## ordered Sn0.1Ge0.9 [Cm, #8]
PBEsol results
remark: without LO-TO splitting
top optical phonon: 279 cm⁻¹

## KAgTe [P4/nmm]
r2SCAN results
remark: without LO-TO splitting
top optical phonon: 131 cm⁻¹

## 4H-ZnS
PBEsol results
remark: without LO-TO splitting
top optical phonon: 338 cm⁻¹
measured: ZnS (F-43m): highest zone-centre phonon 277 cm⁻¹ (Raman scattering at room temperature)

## VCu [Pm-3m]
PET-OMat-S (machine-learned potential) results
remark: without LO-TO splitting
top optical phonon: 206 cm⁻¹